First-principles data

In experiments on Bi2Te3 (Sb2Te3 type), the band gap is 0.13 eV (single crystal, 290 K, indirect, nearly intrinsic crystal, optical transmission). We ran HSE06 on Bi2Te3 [P-3m1, #164] and found that its calculated VBM–CBM gap is 1.03 eV. When Li2AuBr3 [R-3m] is calculated with r2SCAN+rVV10, the volume per atom is 23.4 Å^3/atom. We ran PBE on eta carbide (Fe2C) and found that its compression modulus is 226 GPa. When PtGeBr6 [R-3, #148] is calculated with r2SCAN+rVV10, the net magnetization is 0.00 μ_B/atom. When Na2UF6 (P3) is measured, the volume is 13.01 Å³/atom (diffraction). We ran r2SCAN+U on Na2UF6 [Fddd] and found that its volume per atom is 17.9 Å^3/atom. When ZrNBr [R-3m, #166] is calculated with HSE06, the calculated minimum direct band gap is 3.06 eV. We ran r2SCAN on BaPdTe [P6_3/mmc, #194] and found that its density is 6.99 g cm⁻³ and its cohesive energy per atom is 4.16 eV/atom. As measured, LiOH·H2O (C2/m) has a density of 1.51 g/cm³ (293 K). We ran optB86b-vdW on LiOH·H2O [C2/m, #12] and found that its density is 1.53 g cm⁻³ and its energy relative to the most stable decomposition products is -21 meV atom⁻¹. We ran r2SCAN+U on LiMo2O4 [Imma, #74] and found that its density is 5.24 g cm⁻³ and its energy relative to the most stable decomposition products is 33 meV atom⁻¹. When pyrite-type MgSe2 is calculated with r2SCAN, the net magnetization is 0.00 μ_B/atom. When K3Cu3P2 [R-3m, #166] is calculated with PBE, the density is 3.20 g cm⁻³, the energy relative to the most stable decomposition products is -52 meV atom⁻¹ and the cohesive energy per atom is 2.86 eV/atom. When Li2CaRu3P3 [Pmmn] is calculated with the learned potential PET-MAD, at its own relaxed structure and not DFT's, the average atomic volume at the MLIP-relaxed geometry is 16.77 Å^3/atom, the formation energy of the structure optimised solely with a machine-learnt potential is -0.854 eV/atom and the MLIP E_hull (MLIP-relaxed structure) is 16 meV atom⁻¹.